Computed values

ThFe2Ge2 (No. 139); r2SCAN meta-GGA; largest magnetic moment from the spin density integrated over an atomic sphere 2.61 μB
Mn2Pd3Cu2 (No. 12); r2SCAN meta-GGA; largest magnetic moment from the spin density integrated over an atomic sphere 4.07 μB
BaMnO3 (P63cm); r2SCAN+U; largest magnetic moment from the spin density integrated over an atomic sphere 2.54 μB; avg. spin splitting (VBM − 1 eV to VBM) 0.004 eV; mean spin splitting ⟨ΔEs⟩ of the empty bands (lowest 1 eV) 0.004 eV; min E(other magnetic orders) − min E(altermagnetic orders) 0.1 meV per magnetic atom; vs measured: ordered moment = 1.31 μB (for Mn, at 1.7 K, by neutron diffraction, on a powder)
Mn3Pt7 (No. 12); r2SCAN meta-GGA; largest magnetic moment from the spin density integrated over an atomic sphere 4.11 μB
YCoAg (Cmcm); r2SCAN meta-GGA; largest magnetic moment from the spin density integrated over an atomic sphere 1.53 μB
MnVSb2O8 (Cmmm); r2SCAN+U; largest magnetic moment from the spin density integrated over an atomic sphere 3.39 μB
Ba3VS5 (No. 62); r2SCAN+rVV10; largest magnetic moment from the spin density integrated over an atomic sphere 0.83 μB; avg. spin splitting (VBM − 1 eV to VBM) 0.005 eV; mean spin splitting ⟨ΔEs⟩ of the empty bands (lowest 1 eV) 0.008 eV; min E(other magnetic orders) − min E(altermagnetic orders) 0.4 meV per magnetic atom
YMn2CP (No. 63); r2SCAN meta-GGA; largest magnetic moment from the spin density integrated over an atomic sphere 2.40 μB; min E(other magnetic orders) − min E(altermagnetic orders) -135 meV per magnetic atom
SrCoF4 (No. 88); r2SCAN+U; largest magnetic moment from the spin density integrated over an atomic sphere 2.58 μB
Ba3VO5 (No. 140); r2SCAN+U; largest magnetic moment from the spin density integrated over an atomic sphere 0.71 μB
Tl3Mn2Cl2F5 (No. 139); r2SCAN+U+rVV10; largest magnetic moment from the spin density integrated over an atomic sphere 4.20 μB
Rb3Ba2NpTe6 (No. 12); r2SCAN+rVV10; largest magnetic moment from the spin density integrated over an atomic sphere 3.20 μB
Ag2Sc2US6 (C2/m); r2SCAN meta-GGA; largest magnetic moment from the spin density integrated over an atomic sphere 1.89 μB
VCrPd6 (No. 123); r2SCAN meta-GGA; largest magnetic moment from the spin density integrated over an atomic sphere 3.50 μB
EuNiSi2 (No. 63); r2SCAN meta-GGA; largest magnetic moment from the spin density integrated over an atomic sphere 6.65 μB
MnAl2TiO6 (No. 146); r2SCAN+U; largest magnetic moment from the spin density integrated over an atomic sphere 4.10 μB